Computed values

Crystal & Symmetry & Case & Functional & Calculated band gap [eV] & observed \\
\hline
defect chalcopyrite ZnGa2S4 & I-4 & -0.5% uniaxial strain along [100] & DFT-LDA & 2.2 & - \\
ordered Ta0.5Nb0.5W & C2/c & - & DFT (PBE) & 0.0 & - \\
GaAlO3 & R-3 & +2.4% biaxial strain in the (10-10) plane & DFT (PBEsol) & 3.1 & GaAlO3 (alloy, R-3c): band gap = 6.45 eV (film, XPS energy-loss onset) \\
Pd3NiGe2Si2 & Pm & - & TPSS & 0.0 & - \\
KAg2AsO4 & I-42m & - & HSE06 hybrid DFT & 1.7 & - \\
cubic PbZrO3 & - & starting from the Pm-3m structure & HSE06@PBE & 3.5 & - \\
gold indium chromium sulfide AuInCr4S8 & F-43m & - & DFT-LDA & 0.0 & - \\
Al7GaN4P4 & Pm & under 2 GPa & mBJ & 0.4 & - \\
AlGa3SbP3 & R3m & - & HSEsol & 1.1 & - \\
HfTi4Se10 & P-3m1 & at 6 GPa & r2SCAN+rVV10 & 0.0 & - \\
manganese telluride MnTe & I-4m2 & - & r2SCAN meta-GGA & 1.9 & MnTe (NiAs type, P63/mmc): band gap = 1.3 eV \\
ordered Ge0.5Si0.5O2 & C2 & - & GW (G0W0 from PBE) & 7.4 & - \\
intermetallic Ti4Co3Ni5Sn4 & P-43m & - & r2SCAN meta-GGA & 0.0 & - \\
ordered HgSe0.5Te0.5 & R3m & fixed Cd2SeTe cell & DFT (PBEsol) & 0.0 & - \\
niobium molybdenum nitride Nb2MoN3 & P-6m2 & - & LAK & 0.0 & - \\
tin tungsten oxide SnWO5 & Pmc2_1 & - & DFT (PBE) & 1.6 & - \\
ordered Sn0.5Si0.5O2 & Cmmm & - & GW (G0W0 from PBEsol) & 4.3 & - \\
2H-AlN & - & - & GW (G0W0 from PBE) & 5.7 & band gap = 6.2 eV (adamantine, 300 K) \\
HfGeO4 & Cmmm & - & DFT (PBEsol) & 1.5 & - \\
manganese zirconium titanium oxide Mn2ZrTiO6 & R3 & - & DFT (PBE) & 1.5 & - \\
HFeO2 & C2/c & - & HSE06 hybrid DFT & 3.2 & - \\
Na4MgTe2Cl2 & I4/mmm & - & DFT (PBE) & 0.7 & - \\
gallium scandium oxide Ga3ScO6 & R32 & - & HSE06 hybrid DFT & 4.9 & - \\
TiSi & Cmmm & -1% uniaxial strain along [001] & DFT-LDA & 0.0 & unstrained TiSi (Pnma): band gap = 0 eV (metallic, no gap) \\
ordered Cd0.5Zn0.5Cl2 & I-4 & ε_biax = -1.5% in the (100) plane & HSE06@PBE & 5.0 & - \\
PbHgSe2 & P3m1 & - & DFT (PBE) & 0.3 & - \\
Mo2Ru5Co & Amm2 & +2% biaxial strain in the (010) plane & DFT (PBEsol) & 0.0 & - \\
Rb2PdF6 & Fm-3m & -2% biaxial strain in the (001) plane & rev-vdW-DF2 & 2.1 & - \\
zinc selenide ZnSe2 & Pa-3 & fixed CdSe2 cell & DFT (PBEsol) & 0.5 & - \\
ordered GaTe0.5Se0.5 & R3m & ε_biax = -3.6% in the (0001) plane & r2SCAN meta-GGA & 1.0 & GaTe0.5Se0.5 (alloy, monoclinic, C2/m): band gap = 1.8 eV (nanostructure, photoluminescence) \\
ordered ZnS0.5Se0.5 & R3m & - & GLLB-SC & 2.5 & - \\
LiMnAsO4 & I-4 & -1.6% uniaxial strain along [001] & DFT (PBE) & 1.3 & - \\